Calculations on the point defect V(Al)^0 (next to 8 Al, 2 Mo and 2 W) in TiWMoAl9 in Fmm2 (calculated in a cell of 36 atoms) with r2SCAN+SOC yield a D(E) averaged from about 0.4 eV below to about 0.4 eV above E$_{F}$ of 0.240 states/eV per atom.

With HSE06, we obtain for Cr replacing Mo (next to 2 Mo, 4 Nb and 2 Ti) in Mo$_{5}$Nb$_{2}$Ti in I4/mmm (doped with 10% chromium) (remark: doubtful: the k-mesh, or the interpolation on it, may be too coarse) a D(E) averaged from about 0.4 eV below to about 0.4 eV above E$_{F}$ of 0.687 states/eV per atom.

Calculations on β1-AlCu$_{3}$ with WC yield a D(E) averaged from about 0.4 eV below to about 0.4 eV above E$_{F}$ of 0.274 states/eV per atom.

With PBEsol, we obtain for CScSnZr in P$\bar{3}$m1 a D(E) averaged from about 0.4 eV below to about 0.4 eV above E$_{F}$ of 0.388 states/eV per atom.

With vdW-DF-C09, we obtain for Pb replacing Mg in AgAu$_{9}$Mg$_{2}$ in P4/mmm (site fraction 1/4) a D(E) averaged from about 0.4 eV below to about 0.4 eV above E$_{F}$ of 0.301 states/eV per atom.

With rVV10, we obtain for Cl replacing S (site 1 of 4) in S$_{4}$Se$_{4}$SnW$_{3}$ in Pm (site fraction 1/8) a D(E) averaged from about 0.4 eV below to about 0.4 eV above E$_{F}$ of 0.314 states/eV per atom.

With r2SCAN+rVV10, we obtain for Pb replacing Sn in hexagonal SnTi$_{3}$ (doped with 25% lead) a D(E) averaged from about 0.4 eV below to about 0.4 eV above E$_{F}$ of 1.112 states/eV per atom.

With r2SCAN-L, we obtain for Ta substituting for Hf (8-fold site) in Hf5CuPb3 in P63/mcm (10% Ta) a D(E) averaged from about 0.4 eV below to about 0.4 eV above E$_{F}$ of 0.693 states/eV per atom.

With PBEsol, we obtain for MnNi$_{4}$Pt$_{2}$ in P$\bar{1}$ a D(E) averaged from about 0.4 eV below to about 0.4 eV above E$_{F}$ of 1.383 states/eV per atom, a spin polarization near the Fermi level of -31.02 % and a largest local magnetic moment (spin contribution) of 3.414 Bohr magnetons.

Calculations on a neutral H interstitial in Zr3Ru2Si4 in C2/m (27-atom cell) with r2SCAN yield a D(E) averaged from about 0.4 eV below to about 0.4 eV above E$_{F}$ of 0.470 states/eV per atom.

With PBEsol, we obtain for Mn replacing Al in A15 AlV$_{3}$ (site fraction 1/8) a D(E) averaged from about 0.4 eV below to about 0.4 eV above E$_{F}$ of 1.336 states/eV per atom, a net spin magnetisation per cell of 0.000 Bohr magnetons and a largest local magnetic moment (spin contribution) of 0.000 Bohr magnetons.

With AM05, we obtain for a neutral Sr vacancy in Sr2Ir4ZnSn3 in P-4m2 (30-atom cell) a D(E) averaged from about 0.4 eV below to about 0.4 eV above E$_{F}$ of 0.416 states/eV per atom.

With HSE06, we obtain for As replacing Si (site 2 of 3) in Ni$_{2}$Si$_{3}$V in R3m (site fraction 1/12) a D(E) averaged from about 0.4 eV below to about 0.4 eV above E$_{F}$ of 0.285 states/eV per atom.

With HSE06, we obtain for Al replacing Si (site 1 of 3) in C$_{8}$Mo$_{2}$Si$_{3}$Ti$_{3}$ in P3m1 (doped with 16.7% aluminum) a D(E) averaged from about 0.4 eV below to about 0.4 eV above E$_{F}$ of 0.250 states/eV per atom.

With PBEsol, we obtain for C$_{2}$Mn$_{3}$Zn in P6$_{3}$/mmc a D(E) averaged from about 0.4 eV below to about 0.4 eV above E$_{F}$ of 0.584 states/eV per atom, a spin polarization near the Fermi level of -13.36 % and a largest local magnetic moment (spin contribution) of 1.906 Bohr magnetons.

Calculations on a neutral Ne interstitial in Ag$_{2}$Al$_{6}$Ga in C2/m (27-atom host supercell) with rMS-RPBEl yield a D(E) averaged from about 0.4 eV below to about 0.4 eV above E$_{F}$ of 0.331 states/eV per atom.

With AM05, we obtain for C$_{2}$Hf$_{4}$Si in Cmcm a D(E) averaged from about 0.4 eV below to about 0.4 eV above E$_{F}$ of 0.413 states/eV per atom.

Calculations on AlCoFeNi in F$\bar{4}$3m with LDA yield a D(E) averaged from about 0.4 eV below to about 0.4 eV above E$_{F}$ of 1.054 states/eV per atom, a spin polarization near the Fermi level of -58.22 % and a largest local magnetic moment (spin contribution) of 2.608 Bohr magnetons.

With HSE06, we obtain for Sc replacing Mo in cubic perovskite BaMoO$_{3}$ (site fraction 1/8) a D(E) averaged from about 0.4 eV below to about 0.4 eV above E$_{F}$ of 0.232 states/eV per atom.

Calculations on triclinic cupric tungstate in P$\bar{1}$ with r2SCAN-L (remark: not the ground state) yield a D(E) averaged from about 0.4 eV below to about 0.4 eV above E$_{F}$ of 0.076 states/eV per atom, a spin polarization near the Fermi level of -20.96 % and a largest local magnetic moment (spin contribution) of 0.648 Bohr magnetons. When it is measured, the ordered moment is 0.67 μB (triclinic cuproscheelite, for Cu).

Calculations on In substituting for Mo (next to 6 Se) in NbMo3Se4Te4 in P3m1 (1 in 9) with HSE06 yield a D(E) averaged from about 0.4 eV below to about 0.4 eV above E$_{F}$ of 0.376 states/eV per atom.

With WC, we obtain for a neutral Sn vacancy in Pd9AuSn2 in P4/mmm (24-atom cell) a D(E) averaged from about 0.4 eV below to about 0.4 eV above E$_{F}$ of 0.936 states/eV per atom.

With r2SCAN, we obtain for I replacing Te (site 4 of 4) in Mo$_{2}$NbTe$_{8}$W in P$\bar{6}$m2 (site fraction 1/32) (remark: doubtful: the cells may differ in a second way, such as a distortion that only some of them made, so their differences needn't come from the stated change) a D(E) averaged from about 0.4 eV below to about 0.4 eV above E$_{F}$ of 0.311 states/eV per atom.

With HSE12s, we obtain for a neutral H interstitial in SrTcO3 in Imma (30-atom cell) a D(E) averaged from about 0.4 eV below to about 0.4 eV above E$_{F}$ of 0.327 states/eV per atom.

With PBEsol+SOC, we obtain for Ni substituting for Pd (site 2 of 2) in MnFe2Co4Pd2 in P3m1 (25% Ni) a D(E) averaged from about 0.4 eV below to about 0.4 eV above E$_{F}$ of 1.198 states/eV per atom, a net spin magnetisation per cell of 32.19 Bohr magnetons, a largest local magnetic moment (spin contribution) of 2.974 Bohr magnetons and a maximum on-site orbital magnetic moment (absolute value) of 0.102 Bohr magnetons.

With r2SCAN+D3(BJ), we obtain for S replacing P in C$_{3}$N$_{3}$P$_{2}$Ti$_{8}$ in P$\bar{3}$m1 (doped with 25% sulfur) a D(E) averaged from about 0.4 eV below to about 0.4 eV above E$_{F}$ of 0.300 states/eV per atom.

With PBEsol, we obtain for V substituting for Ti in TiRh4Zn2Al in P4/mmm (1 in 4) a D(E) averaged from about 0.4 eV below to about 0.4 eV above E$_{F}$ of 0.271 states/eV per atom.

With PBEsol, we obtain for AgAu$_{2}$SrZn$_{2}$ in P$\bar{3}$m1 (remark: doubtful) a D(E) averaged from about 0.4 eV below to about 0.4 eV above E$_{F}$ of 0.391 states/eV per atom.

With r2SCAN, we obtain for S substituting for O in Ba2ScZrO6 in Fm-3m (1 in 18) a D(E) averaged from about 0.4 eV below to about 0.4 eV above E$_{F}$ of 0.639 states/eV per atom.

Calculations on Ca$_{2}$CuGa$_{4}$Pt$_{3}$ in P$\bar{4}$m2 with LDA yield a D(E) averaged from about 0.4 eV below to about 0.4 eV above E$_{F}$ of 0.468 states/eV per atom.

With r2SCAN, we obtain for HfNbO4 in P-421m (remark: doubtful: a missing or small moment may come from starting with too little spin, or none) a D(E) averaged from about 0.4 eV below to about 0.4 eV above E$_{F}$ of 0.569 states/eV per atom.

With r2SCAN+rVV10, we obtain for Ag$_{2}$I$_{6}$Tc in R$\bar{3}$ a D(E) averaged from about 0.4 eV below to about 0.4 eV above E$_{F}$ of 0.834 states/eV per atom.